Benchmark for Zn4InGaO7 (P63/mmc)

### Lattice constant c
| source | value | notes |
|---|---|---|
| r2SCAN | 32.84 Å | calculated |
| PBE | 33.3 Å | calculated |
| PBEsol | 32.9 Å | calculated |
| lab | 32.906 Å | single crystal, single-crystal XRD |
| lab | 32.89 Å | (1,4)-type |

### Lattice constant a
| source | value | notes |
|---|---|---|
| r2SCAN | 3.279 Å | calculated |
| PBE | 3.325 Å | calculated |
| PBEsol | 3.284 Å | calculated |
| lab | 3.284 Å | (1,4)-type |